Computed values

LAK run on Sc-Ta-Al compound ScTaAl2 in Pmn21, +2% (001) biaxial strain finished: density of states N(E) averaged over approximately EF ± 0.2 eV = 0.519 states/eV per atom
PET-MAD-S 1.6 (machine-learned potential) run on ZrSiC2 in P63mc finished: ΔEf = -0.11 eV/atom
r²SCAN run on kieserite-type MgH2SeO5 in C2/c finished: lowest optical phonon frequency at Γ (imaginary shown as negative) = 56.91 cm-1
GGA-PBEsol run on B2 CoAl (remark: doubtful: it includes the strain energy of another functional's geometry) finished: ΔEf = -0.59 eV/atom; vs lab value: formation enthalpy -26.4 kcal/mol (CsCl type)
PW91 run on PdNi3 in P4/mmm finished: net spin moment = 0.52 μB/atom; vs lab value: Ni0.75Pd0.25 (alloy, Fm-3m): saturation moment per atom 0.59 μB
LDA run on cadmium gallium tantalum phosphide (Cd2GaTaP4) in Pmm2 finished: volume per atom = 22.5 Å³/atom
PBE+U run on gadolinium iridium carbide (GdIr4C4) in P42/n finished: volume per atom = 12.8 Å³/atom
PBE+D3(BJ) run on HfSnS2Se2 in Pm, -1% uniaxial strain along [001] finished: lattice parameter a = 6.003 Å, lattice parameter b = 3.675 Å, cell length c = 6.476 Å, volumetric mass density = 6.036 g cm⁻³, mean nearest-neighbour (NN) spacing = 2.578 Å, minimum first-shell distance around Hf = 2.499 Å